First-principles data

RhAl5 (P-62m, no. 189) by r2SCAN+rVV10 => mean density of states in a window of roughly ±0.2 eV centred on EF 0.532 states/eV per atom
Ag2CdSiS4 (I-42m, no. 121) by PBEsol => calculated min. direct gap 1.027 eV [measured: Ag2CdSiS4 (Pmn21): band gap 2.56 eV (powder, diffuse reflectance)]
NaGaSe2 (I-42d) by AM05+SOC (remark: doubtful: it includes the strain energy of another functional's geometry) => formation energy per atom -0.84 eV per atom
W4Nb3Mo (Cm), +1.5% biaxial strain in the (001) plane by r²SCAN (remark: without LO-TO splitting) => highest-frequency Γ mode without LO–TO splitting 271 cm-1
HgMg4Se4Te (Imm2) by PBEsol => me* 0.16 m_0
Ti4InMgC2 (P-6m2, no. 187) by HSE06 (remark: doubtful: it includes the strain energy of another functional's geometry) => formation energy per atom -0.69 eV per atom
Ba2MnO3 (Immm), on the lattice of Sr2MnO3 by rMS-RPBEl => mean density of states in a window of roughly ±0.2 eV centred on EF 0.139 states/eV per atom, spin polarisation in the vicinity of the Fermi level 5.46 %, max. atomic spin moment ms 3.077 μ_B
Ru2Ni (P-3m1, no. 164), +2.4% biaxial strain in the (0001) plane, other dimensions held by PET-OMat-S (machine-learned potential) => total energy per atom referenced to zero strain 26.76 meV per atom, mean in-plane stress σ∥ (positive = tensile) 12.87 GPa
In2GaAl3P6 (P31m) by PBEsol => static εr 11.8
Ba2Nb2O7 (C2/m, no. 12), at 4 GPa by PBEsol => volume per atom 16.3 Å^3/atom
rock salt gallium mononitride (Fm-3m, no. 225), -2% uniaxial strain along [001] by sX-LDA => calculated band gap 1.50 eV [measured: unstrained GaN (hexagonal): band gap 3.4 eV (298 K, direct, approximate)]
WNbSi (Pmmn, no. 59) by HSE06 => calculated band gap 0.00 eV
NiPtBr6 (R-3, no. 148) by HSEsol (remark: not the ground state) => max. atomic spin moment ms 1.586 μ_B
SrSn2Se3 (P-3m1, no. 164), on the lattice of CaSn2Se3 by HSE03 => calculated band gap 0.49 eV
Y2ZnIn (P4/mmm, no. 123) by rVV10 => mean density of states in a window of roughly ±0.4 eV centred on EF 0.706 states/eV per atom
BN (F-43m), +3.6% uniaxial strain along [111], other dimensions held by HSE06 => calculated band gap 5.71 eV [measured: unstrained BN (zincblende, F-43m): band gap 6.4 eV (300 K)]